Calculated properties

Compound	Symmetry	Theory	Static dielectric constant	experiment
Na3VO4	Pmn21	DFT (r2SCAN)	5.0	-
ZnSnS2	Pnma	DFT (r2SCAN)	14.3	-
Tl2LaICl4	P4/mmm	DFT-PBEsol	26.8	-
InBAs2	I-42d	DFT (r2SCAN)	14.4	-
MoO3	Cmcm	r²SCAN+rVV10	68.6	MoO3 (Pnma): static permittivity 17 (at 1 kHz)
vuagnatite (CaAlSiO4(OH))	-	DFT (r2SCAN)	8.7	-
CaZrF6	P42/m	DFT-PBEsol	22.0	-
BaCdO2	Pnma	DFT (r2SCAN)	17.4	-
TlAcTe2	R-3m	r²SCAN+rVV10	17.6	-
monoclinic KClO3	P21/m	hybrid DFT (HSE06)	5.2	static permittivity 5.1 (295 K, dielectric measurement at 2 MHz)
Cs2Bi2ZnS5	Pnma	r²SCAN+rVV10	26.7	-
CsZnF3	P63/mmc	DFT (r2SCAN)	9.8	-
Nd2Ti2O7	I4/mmm	DFT (r2SCAN)	27.1	Nd2Ti2O7 ((110) layered perovskite, P21): static permittivity 36.5 (at microwave frequency)
PTeI	R3m	HSE06+D3	53.7	-
delafossite AgScO2	R-3m	DFT (r2SCAN)	12.3	-
NaAgI2	Pmn21	DFT (r2SCAN)	5.1	-